## NaLi3Nb4O12 in R3, rhombohedral
PBE results
hole conductivity effective mass (directional harmonic mean): 2.391 m0
E_mix (ref. LiNbO3 and NaNbO3, both R-3): 6.211 meV atom⁻¹

## W in Im-3m, (110) surface, 9.0 Å film
EAM (force field) results
surface energy σ: 2.31 J m⁻²
lab value: W (Im-3m): mean surface energy 2.9 J/m² (crystal-vapor)

## BeCd2Te3 in Imm2, orthorhombic
PBEsol results
remark: doubtful
one-third of the trace of the high-frequency dielectric tensor: 8.511
mean long-wavelength refractive index: 2.917

## TiNbRu4Al2 (11-20) in R-3m, rhombohedral, 4.3 Å film
PBEsol results
DOS within ~0.2 eV of E_F: 0.898 states/eV per atom

## scheelite-type lutetium orthovanadate, neutral missing vanadium atom, 24-atom cell
PBEsol results
total spin moment m_s of the cell: 5 μB
largest on-site spin moment: 0.563 μB

## indium(III) bromide in C2/m, monoclinic, 2D slab, 1 layer
HSE06@PBE results
VBM depth below vacuum: 8.09 eV

## ordered Zr0.5Ti0.5O2 in Pmc21, orthorhombic, Cl at the O position (next to 1 Ti and 2 Zr), 1 in 16
PBEsol results
ΔE_sub: 3.25 eV

## BiSb3Se3Te3 in P1, triclinic, neutral missing Sb atom (next to 4 Se and 2 Te), 30-atom cell, from the pure elements
r²SCAN+D3(BJ) results
remark: doubtful
E_form: 1.28 eV

## indium monotelluride in R3m, rhombohedral, 2D slab, 1 layer
LDA results
VBM depth below vacuum: 5.42 eV

## Al2PAs in P3m1, (11-20) surface, 7.8 Å film
PBE+D4 results
VBM depth below vacuum: 5.72 eV

## KPbP in Imma, orthorhombic
LDA results
V/N: 26.3 Å^3/atom

## RuFe2Ni in P4/mmm, (110) surface, 8.4 Å film
PBEsol results
remark: doubtful: the cells may differ in a second way, such as a distortion that only some of them made, so their differences needn't come from the stated change
work function φ: 4.75 eV

## β-cristobalite SiO2 in I-42d, (110) surface, 10.6 Å film
LDA results
electron affinity (EA): 4.66 eV
lab value: SiO2 (amorphous): electron affinity 0.9 eV (300 K, approximate)

## HfZrTi2O8 in P2
PBEsol results
E_mix (ref. ZrTiO4 and HfTiO4, both P2/c): 0.034 meV atom⁻¹

## SrMg2 in P63/mmc, hexagonal, neutral missing Mg atom (site 1 of 2), 36-atom cell, Mg-rich
r2SCAN results
E_form: 1.02 eV

## magnesium silicon nitride (11-20) in R-3m, rhombohedral, 8.5 Å film
HSE06@PBE results
calculated minimum direct energy gap: 3.652 eV
lab value: MgSiN2 (Pna21): smallest direct gap 6.35 eV (film, optical transmittance)

## YAuPb in F-43m
revPBE results
DOS within ~0.2 eV of E_F: 0.078 states/eV per atom

## W3Mo in P21/m, (010) surface, 4.4 Å film
PBEsol results
surface energy σ: 3.31 J m⁻²

## InGaAlBP4 in Cm
PBEsol results
max. Γ phonon freq. (computed cell): 669.5 cm-1
E_mix (ref. Ga2AlBP4 and In2AlBP4, both Cm): 4.869 meV atom⁻¹

## In2GaP3 in P3m1, (11-20) surface, 4.1 Å film
optB88-vdW results
remark: doubtful: it includes the strain energy of another functional's geometry
surface energy σ: 0.66 J m⁻²

## ordered Zn0.5Hg0.5I2 in P-4m2, tetragonal
PBE+D3(BJ) results
V/N: 37.8 Å^3/atom

## C38-type manganese aluminum germanide (100), 5.8 Å film
PBEsol results
⟨d_NN⟩: 2.481 angstrom
separation of the film's two opposite outermost atomic planes: 4.147 angstrom
shortest interatomic distance d_min: 2.436 angstrom

## ordered Ge0.5Si0.5O2 (100) in P-421m, tetragonal, 4.4 Å film
PET-OMat-S+D3(BJ) (machine-learned potential) results
surface energy σ: 0.64 J m⁻²

## YMoSe3 in P3m1, trigonal, 2D slab, 1 layer
PBE+rVV10L results
remark: doubtful: it includes the strain energy of another functional's geometry
formation energy from the elements: -0.70 eV atom⁻¹

## zincblende aluminum phosphide (110), 3.9 Å film
SevenNet-l3i5 (machine-learned potential) results
surface energy σ: 0.75 J m⁻²

## Pt2SSe2Te in Pm, Bi substituting for Te, 1 in 4
PBE+D3(BJ) results
a-axis length: 4.973 angstrom
unit cell dimension b: 3.794 angstrom
length of lattice vector c: 6.568 angstrom
average nearest-neighbor distance at the 3-coordinate dopant site: 2.743 angstrom
volume change per atom: 1.128 %

## TiGeSi (100) in Fdd2, orthorhombic, 4.9 Å film
r2SCAN results
work function φ: 4.75 eV

## HfZrNbTe6 in Cm, monoclinic, 2D slab, 2 layers
PBE results
work function φ: 4.69 eV

## wurtzite gallium antimonide (10-10) in P63mc, hexagonal, 7.5 Å film
LDA results
remark: doubtful: it includes the strain energy of another functional's geometry
surface energy σ: 0.56 J m⁻²

## ZrMo2N3 in Cmc21, orthorhombic
MACE-MPA-0 (machine-learned potential) results
formation energy from the elements: -0.69 eV atom⁻¹

## BaPbCaWO6 in I-4, tetragonal
MACE-MPA-0 (machine-learned potential) results
remark: doubtful: the cell and its end members may not have kept one structure
E_mix (ref. Ba2CaWO6 and Pb2CaWO6, both I4/m): 1.441 meV atom⁻¹

## HfMoN2 in P-6
PBEsol results
DOS within ~0.4 eV of E_F: 0.207 states/eV per atom